Computed values

Crystal  Symmetry  System  Theory  Remark  Result  lab value
Sn4As3  R-3m  -  optB88-vdW  doubtful  DOS within ~0.2 eV of E_F 0.356 states/eV per atom  -
Cs₂Au₂Br₅I  Fmm2, no. 42  -  DFT (PBE)  -  average volume per atom 38.6 Å^3/atom  -
NiS  P4/nmm, no. 129  at 2 GPa  DFT (PBE)  -  DOS within ~0.2 eV of E_F 1.119 states/eV per atom; mean Fermi velocity ⟨v_F⟩ 3.231 10⁵ m/s  -
SiSn  Imm2  -  DFT (PBE)  -  average volume per atom 29.4 Å^3/atom  -
ordered Ta₀.₇₅Nb₀.₂₅C  Cmmm, no. 65  -  BLYP  -  formation enthalpy -0.66 eV per atom  -
AgLiBeS₂  I-4m2, no. 119  -  HSE06@PBE  -  calculated bandgap 2.71 eV  -
Ge2Si  I-4m2  +2% biaxial strain in the (001) plane  r2SCAN meta-GGA  -  strain perpendicular to the (001) plane -1.381 %  -
ordered Mg₀.₂Zn₀.₈S  R3m, no. 160  biaxial ε_∥ = +1.5%, (0001) plane  DFT (PBE)  -  m_h* (harmonic average over directions) 0.466 m_0; energy relative to the unstrained structure 3.778 meV atom⁻¹; average in-plane normal stress (+ tensile, − compressive) 1.905 GPa  -
GaAlO₃  R3c, no. 161  biaxial ε_∥ = +1.5%, (0001) plane  DFT (PBEsol)  -  average volume per atom 9.3 Å^3/atom  -
La₂Co₃  Cmce, no. 64  biaxial ε_∥ = +2%, (001) plane  DFT (PBE)  -  average volume per atom 19.3 Å^3/atom  unstrained La2Co3 (Cmce): volume = 19.59 Å³/atom (diffraction)
Ga₂Al₃P₂As₃  Cm, no. 8  biaxial ε_∥ = +2.4%, (001) plane  DFT (PBE)  -  lattice parameter along the a axis 21.23 angstrom; lattice parameter b 4.089 angstrom; c lattice constant 5.524 angstrom; volumetric mass density 3.649 g/cm^3; average nearest-neighbor distance 2.440 angstrom; shortest P–neighbor distance in the first coordination shell 2.411 angstrom  -
Sc5InN6  C2/m  -  DFT-LDA  -  calculated minimum direct energy gap 1.136 eV  -